Calculated properties

Q: What does mBEEF give for LiZrMg2 in P4/mmm, #123?
A: The mean atomic volume is 20.9 Å3/atom.

Task: estimate the DFT-PBEsol result for zinc metastannate (ZnSnO3) in Pnma, #62.
Answer: mean atomic volume 11.0 Å3/atom

Q: What does DFT (LDA) give for sodium tetraiodoaluminate (NaAlI4) in I-4, #82?
A: The mean atomic volume is 40.1 Å3/atom.
Measurements on NaAlI4 (Pnma) find a volume of 41.29 Å³/atom (diffraction).

Task: estimate the MACE-MPA-0 (machine-learned potential) result for Sc2HfAlN in P4/mmm.
Answer: mean atomic volume 16.9 Å3/atom

Task: estimate the DFT-HSE06 result for ordered In2Se2.5S0.5 in Pm, #6.
Answer: mean atomic volume 27.8 Å3/atom

Task: estimate the PET-OMat-S (machine-learned potential) result for GaNiTa in F-43m, #216 (biaxially strained by -1% in the (001) plane).
Answer: mean atomic volume 15.6 Å3/atom

Task: estimate the DFT-PBEsol result for Cd2SrF6 in P-31m, #162.
Answer: mean atomic volume 16.5 Å3/atom

Q: What does DFT-HSE06 give for CdAuCuGeS3Te in P1, #1 (under 4 GPa pressure)?
A: The mean atomic volume is 21.9 Å3/atom.